According to HSE06, Sr2LaRuO6 (space group R-3) (remark: not the ground state) has a V/N of 14.7 Å³/atom.
At the GGA-PBEsol level, strontium metatantalate (space group P4/mmm) shows a V/N of 13.6 Å³/atom. Experimentally, SrTa2O6 (Pnma) has a volume of 13.12 Å³/atom (diffraction).
At the GGA-PBEsol level, antiperovskite Mg3NAs shows a V/N of 14.9 Å³/atom.
At the GGA-PBEsol level, AlBN2 (space group R3m) (at 3 GPa) shows a V/N of 8.1 Å³/atom.
At the MACE-MPA-0 (machine-learned potential) level, Sc3InN4 (space group Pm-3m) (under 2.5 GPa) shows a V/N of 11.7 Å³/atom.
According to GGA-PBEsol, BaAgIBr2 (space group C2/m) has a V/N of 34.8 Å³/atom.
At the BEEF-vdW level, β-molybdenum digermanide (space group I4/mmm) shows a V/N of 15.5 Å³/atom. In the lab, MoGe2 (Pnma) shows a volume of 15.65 Å³/atom (diffraction).
At the r²SCAN level, NaCl-type scandium monosulfide (uniaxial strain ε = -0.75% along [001]) shows a V/N of 17.6 Å³/atom. As measured, unstrained ScS (Fm-3m) has a volume of 17.23 Å³/atom (diffraction).